Computed values

Q: What does LDA (VWN) give for tetrataenite (NiFe)?
A: The density of states within about 0.2 eV of the Fermi level is 0.681 states/eV per atom, the mean Fermi velocity is 4.172 10⁵ m/s, the spin polarisation near the Fermi level is -23.62 % and the largest spin moment on one atom is 2.474 μB.
In experiments on Fe0.5Ni0.5 (alloy, Fm-3m), the ordered moment is 2.6 μB (for Fe, neutron diffraction and magnetometry).

Q: What does GGA-PBEsol give for hexagonal BaPt5 [P6/mmm] ((0001) plane strained biaxially by -1.5%)?
A: The density of states within about 0.2 eV of the Fermi level is 0.624 states/eV per atom.

Q: What does GGA-PBE give for bcc titanium?
A: The volume is 17.3 Å³/atom.
Experimentally, it has a volume of 17.68 Å³/atom (298 K, diffraction).

Q: What does GGA-PBEsol give for cubic CuGa4 [Im-3m]?
A: The density is 6.421 g/cm³, the mean distance to the nearest neighbour is 2.432 Å, the lattice constant a is 5.616 Å and the mean distance from the Cu site to its 8 nearest neighbours is 2.432 Å.

Task: estimate the GGA-PBEsol result for beta-trisilicon tetranitride ((0001) plane strained biaxially by -0.8%).
Answer: strain normal to the (0001) plane 0.355 %

Q: What does GGA-PBEsol give for SrMnIn2 [P4/nmm]?
A: The volume is 27.4 Å³/atom.

Q: What does revPBE give for Cu2InScO4 [P-3m1]?
A: The hole mass (harmonic mean over directions) is 2.813 m_e.

Q: What does GGA-PBE give for YAl2InN4 [Pmm2]?
A: The volume is 11.3 Å³/atom.

Q: What does HSE06@PBE give for an ultrathin sheet of GeBiSbS4?
A: The electron affinity is 4.72 eV.

Q: What does GGA-PBE give for cubic NiCu2 [Fm-3m]?
A: The shear modulus (Hill average) is 8.66 GPa, the Young's modulus (Hill average) is 25.35 GPa, the elastic constant C11 is 122.8 GPa, the elastic constant C12 is 113.5 GPa, the elastic constant C44 is 13.12 GPa and the Poisson's ratio (Hill average) is 0.464.

Q: What does GW (G₀W₀@PBE) give for Li3N [P6/mmm]?
A: The computed band gap is 1.78 eV.
When it is measured, the band gap is 2.2 eV (300 K).

Task: estimate the GGA-PBEsol result for orthorhombic V3RuCo2Si3 [Imm2].
Answer: volume 13.9 Å³/atom

Q: What does GGA-PBE give for rhombohedral ordered AlP0.5As0.5 [R3m]?
A: The energy of formation is -0.55 eV/atom.

Task: estimate the LDA result for Ge5Si [P-3m1] (-2% biaxial strain in the (0001) plane).
Answer: volume 20.6 Å³/atom

Task: estimate the PET-MAD-S 1.6 (machine-learned potential) result for monoclinic Ge3C [C2/m] (remark: without LO-TO splitting).
Answer: top optical phonon 983 cm-1

Task: estimate the PBE+D3(BJ) result for tetragonal AlAsS2Se2 [P-4] (-2% strain applied along the [110] axis).
Answer: computed band gap 1.20 eV